DFT results

[DFT-r2SCAN] Pt3FeV2Ti6N3 in No. 12: mean nearest-neighbour (NN) distance of vanadium for a coordination number of 2 = 1.963 Å, mean nearest-neighbour (NN) distance of iron for a coordination number of 2 = 1.891 Å
[DFT-r2SCAN] Pb2SiO4 in No. 62: volume = 15.4 Å³ per atom [lab value: Pb2SiO4 (C2): volume = 16.01 Å³/atom (diffraction)]
[DFT-r2SCAN] AlGaZnS4 in No. 82, Cu replacing Zn (Cu_Zn), site fraction 1/5: total magnetization of the cell = 1 μ_B, largest local spin magnetic moment μ_spin = 0.406 μ_B
[DFT-r2SCAN] NbAs2 in No. 12, Cu replacing As (Cu_As) (8-fold site), site fraction 1/24: ΔE_sub = 2.61 eV
[DFT-PBEsol] ScPtNiSn in F-43m: softest optical mode frequency at q = 0 (negative if unstable) = 53.80 cm⁻¹
[DFT (LDA)] (10-11) ZrGe2O6 surface in No. 162, 12.4 Å thick: VBM depth below vacuum = 7.40 eV
[DFT-r2SCAN] Al5Ni3PtTi in No. 1, neutral Ni-site vacancy (V_Ni) (next to 8 Al, 2 Ni and 2 Pt), periodic cell with 30 atoms: average outward movement of the atoms coordinating the defect site = -0.018 Å, maximum host-atom displacement Δr_max = 0.158 Å
[DFT-r2SCAN] Pt5PdYb2 in No. 139: K_0 = 173 GPa